First-principles data

diamond cubic Si (Fd3̄m, no. 227) by HSE06@PBE -> computed lowest direct bandgap 3.299 eV [measured: smallest direct gap 3.4 eV (300 K)]
alpha-LiGaO₂ (R3̄m, no. 166), (112̄0) surface, 7.2 Å slab by PBE -> computed lowest direct bandgap 2.646 eV [measured: bulk LiGaO2 (Pna21): band gap 5.6 eV (powder, optical band gap)]
rutile SnO₂, (100) surface, 14.5 Å slab by r2SCAN -> computed lowest direct bandgap 2.097 eV [measured: SnO2 (P42/mnm): band gap 3.7 eV (n-type)]
4H-SnS2 (P63mc), sheet, 4 layers by TPSS -> computed lowest direct bandgap 1.635 eV [measured: bulk SnS2 (P-3m1): smallest direct gap 2.88 eV (optical measurement)]
SnGeSeTe (Pmc2₁, no. 26), 2D sheet, 3L by HSE06@PBE -> computed lowest direct bandgap 1.226 eV
Si2N2O (Cmc21), (110) surface, 9.4 Å film by HSE06@PBE -> computed lowest direct bandgap 5.388 eV
SrCaTi₂O₆ (I4̄2m, no. 121) by PBE -> computed lowest direct bandgap 2.239 eV
KNaH₂, (110)-oriented film, ~10 Å thick ({100} of the parent cubic lattice), outermost K replaced by Tl by HSE06@PBE -> computed lowest direct bandgap 2.190 eV
In3P2As (Imm2), (100) surface, 6.3 Å film by PBE0 -> computed lowest direct bandgap 2.306 eV
NaCl-type LiBr by PBE -> computed lowest direct bandgap 5.161 eV [measured: band gap 7.6 eV]
InGaSeTe (R3m, no. 160), 2D sheet, 2L by PBEsol+D3(BJ) -> computed lowest direct bandgap 0.238 eV
ZrGeTe (P4/nmm, no. 129), (100) surface, 11.6 Å slab by HSE06 -> computed lowest direct bandgap 0.174 eV
Ga₂CS (R3m, no. 160), (112̄0) surface, 7.0 Å slab by HSE06@PBE -> computed lowest direct bandgap 1.881 eV
InGaSe₂ (R3m, no. 160) by r2SCAN+D3(BJ) -> computed lowest direct bandgap 0.908 eV
alpha-SnSe, 2D sheet, 3L by rev-vdW-DF2 -> computed lowest direct bandgap 0.895 eV [measured: bulk SnSe (orthorhombic layered, Pnma): smallest direct gap 1.06 eV (single crystal, 300 K, spectroscopic ellipsometry)]
SnGeO₄ (P2₁/c, no. 14), (001) surface, 5.1 Å slab by PBE -> computed lowest direct bandgap 1.059 eV
Pb4SSe3 (P4/mmm) by PBE -> computed lowest direct bandgap 0.306 eV
MgZnF4 (Cmmm), (100) surface, 6.7 Å film by PBE -> computed lowest direct bandgap 4.505 eV
In₂O₃ (P3₁21, no. 152) by GLLB-SC -> computed lowest direct bandgap 1.829 eV [measured: In2O3 (Ia-3): optical gap 3.75 eV (undoped)]
InAlAsSb (P3m1, no. 156), (112̄0) surface, 8.6 Å slab by HSE06 -> computed lowest direct bandgap 1.830 eV
monoclinic NaOH (P2₁/m, no. 11), (010) surface, 6.8 Å slab by HSE06@PBE -> computed lowest direct bandgap 4.417 eV
WMo₂S₄Se₂ (Cm, no. 8), 2D sheet, 1L by GLLB-SC -> computed lowest direct bandgap 2.340 eV
α-GeTe (R3m), (11-20) surface, 8.3 Å film by r2SCAN -> computed lowest direct bandgap 0.808 eV
Ga2AsN (Cm), (010) surface, 5.3 Å film by HSE06@PBE -> computed lowest direct bandgap 2.298 eV
In₂PSb (P3m1, no. 156), (112̄0) surface, 4.3 Å slab by LDA -> computed lowest direct bandgap 1.484 eV
In₃GaTeSe₃ (Cm, no. 8) by HSE06@PBE -> computed lowest direct bandgap 0.878 eV
BaCO3 (Pnma), (001) surface, 17.8 Å film by PBE+D3 -> computed lowest direct bandgap 3.645 eV
LiInO₂ (R3̄m, no. 166), (112̄0) surface, 9.5 Å slab by r2SCAN -> computed lowest direct bandgap 2.083 eV
orthorhombic GeS (Pnma), sheet, 1 layer by vdW-DF-cx -> computed lowest direct bandgap 1.664 eV [measured: bulk GeS (Pnma): smallest direct gap 1.6 eV (single crystal, room-temperature absorption)]
SnGeSi₄ (P3m1, no. 156), (112̄0) surface, H-passivated thin film, t = 4.0 Å by HSE06@PBE -> computed lowest direct bandgap 2.701 eV
GaN, (110)-oriented film, thickness of about 11 Å, with substitution of the outermost Ga by B by PBE+D4 -> computed lowest direct bandgap 1.590 eV
CdSe, (101̄0)-oriented film, thickness of about 15 Å, with substitution of the outermost Se by S by PBE0@PBE -> computed lowest direct bandgap 2.569 eV